First-principles data

At the LDA level, TaHf3S6Te2 in C2/m shows a DOS within ~0.4 eV of EF of 0.359 states/eV per atom.

According to vdW-DF3-opt2, NiAs-type CuSn in P6_3/mmc has a DOS within ~0.2 eV of EF of 0.319 states/eV per atom and a mean Fermi speed of 11.24 10⁵ m/s.

According to GGA-PBEsol, In3B2NAs4 in R3m has a DOS within ~0.2 eV of EF of 0.225 states/eV per atom.

According to HSE06, MgPbCdCuTe4 in P2/m has a lowest q = 0 optical phonon frequency ν_opt (minus sign if imaginary) of -75.93 1/cm.

At the HSE12 level, ordered Mg0.25Hg0.75O in I4/mmm shows a theoretical VBM–CBM gap of 0.00 eV.

According to SCAN+rVV10, silicon dioxide in P2_1 (P = 8 GPa) has a volume of 11.7 A^3/atom. When SiO2 (P3221) at ambient pressure is measured, the volume is 13.03 Å³/atom (diffraction).

According to HSE06, Al3CuNbTa in R3m (+1% strain applied along the [1-100] axis) has a strain energy per atom of 1.291 meV/atom and a uniaxial normal stress (compression negative) of 2.934 GPa.

At the TM level, GaAuTa2 in Cmm2 shows a ΔHf of -0.12 eV/atom.

At the PET-OMat-S (machine-learned potential) level, CdLiPTe4 in I-4 shows a volume of 35.4 A^3/atom.

According to PET-MAD-S 1.6 (machine-learned potential), V2Pd in Fmmm (remark: doubtful: it relaxed to a cell whose proportions differ from the given one's by over 8%) has a bulk modulus B0 of 176 GPa.

According to GGA-PBEsol, CuSr in R-3m (-1% strain applied along the [0001] axis) (remark: without LO-TO splitting) has a top zone-centre optical mode of 186 1/cm.

At the r²SCAN level, Mo2TaC3 in P-6m2 shows a DOS within ~0.4 eV of EF of 0.383 states/eV per atom.

According to vdW-DF2, CrIr3 in Pm-3m has a net magnetic moment μ of 0.34 Bohr magnetons per atom.

At the GGA-PBEsol level, GaV2C in R3m (in the Ta2GaC lattice) shows an intrinsic resistivity at 300 K of 39.3 μΩ·cm.

According to MACE-MPA-0 (machine-learned potential), stannite-type ZnCu2GeTe4 (remark: without LO-TO splitting) has a top zone-centre optical mode of 199 1/cm.

At the r²SCAN level, Cd4BeS4Se in R3m shows a volume of 23.8 A^3/atom.

According to HSE06, Zn3Mg3SiO8 in C2/m has an electron effective mass m* of 0.32 mₑ.

At the GGA-PBEsol level, Zn2CuBa in R-3m shows a DOS within ~0.2 eV of EF of 0.666 states/eV per atom, a mean Fermi speed of 5.053 10⁵ m/s, a VRH shear modulus G of 16.32 GPa, an E_VRH of 43.96 GPa, a C11 of 104.9 GPa and a C12 of 38.76 GPa.

At the r2SCAN+rVV10 level, Ga2CoNb in P4/mmm ([100] axis strained by -3%, remaining dimensions unchanged) shows a net magnetic moment μ of 0.14 Bohr magnetons per atom.

At the GGA-PBEsol level, cadmium thioaluminate in I4/m shows a volume of 22.1 A^3/atom. In the lab, CdAl2S4 (I-4) shows a volume of 22.82 Å³/atom (diffraction).

At the r²SCAN level, NiW2Ta3 in P4/mmm shows a volumetric mass density of 16.72 g/cm3, a ⟨dNN⟩ of 2.738 angstrom, an a-axis length of 3.218 angstrom, a c-axis length of 9.293 angstrom and a mean distance d_avg of the 8 nearest atoms from the Ni site of 2.711 angstrom.

At the MS-B86bl level, VNbS3Te in P3m1 shows a theoretical VBM–CBM gap of 0.00 eV.

At the r²SCAN level, ScLuS2F2 in Imma shows a theoretical VBM–CBM gap of 1.30 eV.

At the vdW-DF level, InTa3C in Cmcm (remark: doubtful: it includes the strain energy of another functional's geometry) shows a ΔHf of -0.17 eV/atom.

According to LAK, dimolybdenum carbide in P-3m1 has a DOS within ~0.2 eV of EF of 0.487 states/eV per atom and a mean Fermi speed of 6.304 10⁵ m/s.

According to HSE06, silver aluminium sulfide in C2/c (remark: doubtful: it relaxed to a cell whose proportions differ from the given one's by over 8%) has a theoretical direct band gap of 3.425 eV. Experiment gives AgAlS2 (chalcopyrite, I-42d) a band gap of 3.13 eV.

At the HSE12+SOC level, KCuI2 in I-42d shows a volume of 37.4 A^3/atom.

At the SevenNet-l3i5 (machine-learned potential) level, CsIrO2 in P-3m1 shows a ΔHf of -0.61 eV/atom.

According to r²SCAN, AlMn2AgO4 in I-42m (remark: not the ground state) has a highest Γ-point phonon frequency of the simulation cell of 716.4 1/cm and a maximum spin magnetic moment on a single atom of 4.232 μB.

At the PET-MAD-S 1.6 (machine-learned potential) level, Ga2SbBi in I-42d shows a volume of 30.5 A^3/atom.

According to r²SCAN, yttrium scandate in R3c has an a-axis length of 5.563 angstrom, a c-axis length of 14.37 angstrom, a volumetric mass density of 4.706 g/cm3 and a ⟨dNN⟩ of 2.099 angstrom. When YScO3 (perovskite, Pnma) is measured, the density is 4.931 g/cm³ (from unit-cell volume).

At the HSE06 level, ordered Mg0.2Zn0.8Se0.6Te0.4 in R3m (+2% isotropic strain within the (0001) plane) shows an a-axis length of 4.271 angstrom, a c-axis length of 51.21 angstrom, a volumetric mass density of 4.791 g/cm3, a ⟨dNN⟩ of 2.538 angstrom, a minimum first-shell coordination distance d_min of Te of 2.643 angstrom and a largest Te–ligand distance in the first coordination shell of 2.790 angstrom.